Simulation summary

According to GGA-PBEsol, Co8NbTi3 (R3m, no. 160) (-1.5% equibiaxial strain in (11-20)) has a cell volume per atom of 11.7 A^3/atom. At the PET-MAD-S 1.6 (machine-learned potential) level, C2CdMgS6 (R-3, no. 148) (+0.5% equibiaxial strain in (0001)) shows a cell volume per atom of 19.4 A^3/atom. At the DFT-LDA level, AlAsIn3Sb3 (R3m, no. 160) shows a cell volume per atom of 30.7 A^3/atom. At the GGA-PBE level, C4Co13Dy4 (Cmmm, no. 65) shows a cell volume per atom of 12.8 A^3/atom. In the lab, unstrained O2Ti (P42/mnm) shows a volume of 10.38 Å³/atom (diffraction). At the GFN1-xTB (tight binding) level, rutile O2Ti (uniaxial strain ε = +0.75% along [001]) shows a cell volume per atom of 9.3 A^3/atom. At the r2SCAN+SOC level, Cd4MgSe2Te3 (I-4m2, no. 119) shows a cell volume per atom of 32.0 A^3/atom. At the DFT-LDA level, In2SeTe (R3m, no. 160) shows a cell volume per atom of 30.4 A^3/atom. In the lab, InN (P63mc) shows a volume of 15.39 Å³/atom (diffraction). According to GFN1-xTB (tight binding), InN has a cell volume per atom of 17.4 A^3/atom.